Computed values

[DFT (r2SCAN)] Ti₂VTc in Fm3̄m: largest local moment = 2.06 μB, saturation magnetization = 0.00 T, abs(P(EF)) = 0.00 %, min(E_non-FM) − EFM = -41 meV per magnetic atom
[DFT (r2SCAN)] NaSbSe₂ in R3̄m: V/N = 26 Å3/atom
[r2SCAN+rVV10] Rh₂Te₅ in P1̄: G = 48 GPa, E = 118 GPa
[DFT (r2SCAN)] fluorite-type thulium dihydride: smallest principal value of ħω_p = 5.11 eV, ratio of the second-largest to the largest principal plasma energy = 1, solar absorptivity of a planar surface = 44 %, light transmittance τv of a layer of thickness 200 nm under daylight illumination = 36 %, plasmonic figure of merit −ε′/ε″ at 555 nm = 0.00, power reflection coefficient at 555 nm = 14 %
[r2SCAN+rVV10] half-Heusler TaCoSn in F-43m, (100) surface, no spin: surface formation energy = 2.8 J/m^2
[r2SCAN+D4] SiTeO₄ in P2₁/m: bulk modulus B = 44 GPa
[r2SCAN, Reuss's bound at 300 K] Hf₃ZrNb₂Al₂ in Pm: bulk modulus in the Reuss approximation at T = 300 K from the r2SCAN meta-GGA = 120.6 GPa
[DFT (r2SCAN)] dysprosium orthogallate(011̄2) in R3m: surface formation energy = 0.9 J/m^2
[DFT (r2SCAN)] BiSbTeSe₂ in R3m: theoretical VBM–CBM gap = 0.9 eV [expt.: BiSbTeSe2 (alloy, R-3m): band gap 0.16 eV (300 K, onset of infrared transmittance)]
[DFT (r2SCAN)] Cd₃ZnS₄ in I4̄2m: calculated density = 4.63 g/cm³, ΔE vs. competing phases = 9 meV atom⁻¹, energy of cohesion = 2.91 eV atom⁻¹
[hybrid DFT (HSE06)] lithium metaborate in R3̄m: theoretical VBM–CBM gap = 6.1 eV [expt.: LiBO2 (P21/c): optical gap 7.56 eV (vacuum-UV transmission cutoff)]
[DFT (r2SCAN)] K2SrBeI4Br2 in C2/c: bulk modulus B = 11 GPa